Calculated properties

Calculations on CsSbSe$_{2}$ [R3m] with DFT (PBEsol) yield an atomic volume of 31.6 A^3/atom. Experiment gives CsSbSe2 (P21/c) a volume of 35.65 Å³/atom (diffraction). Calculations on GaSbTeO$_{6}$ [P312] with DFT-LDA (remark: doubtful: it relaxed to a cell whose proportions differ from the given one's by over 8%) yield an atomic volume of 14.2 A^3/atom. Calculations on Sr6SiO8 [Fm-3m] with r2SCAN meta-GGA yield an atomic volume of 16.4 A^3/atom. With r2SCAN meta-GGA, we obtain for Cd2BiSbO6 [R-3] an atomic volume of 13.7 A^3/atom. Calculations on BaSiSe3 [C2/m] with WC yield an atomic volume of 27.9 A^3/atom. With rVV10, we obtain for ordered BeTe$_{0.75}$S$_{0.25}$ [Pm] an atomic volume of 22.1 A^3/atom. Calculations on IrNi [Pmmn] with HSE06 hybrid DFT yield an atomic volume of 12.4 A^3/atom. With r²SCAN+rVV10, we obtain for C$_{2}$F$_{6}$S [P2$_{1}$/m] (at 1 GPa) an atomic volume of 12.2 A^3/atom.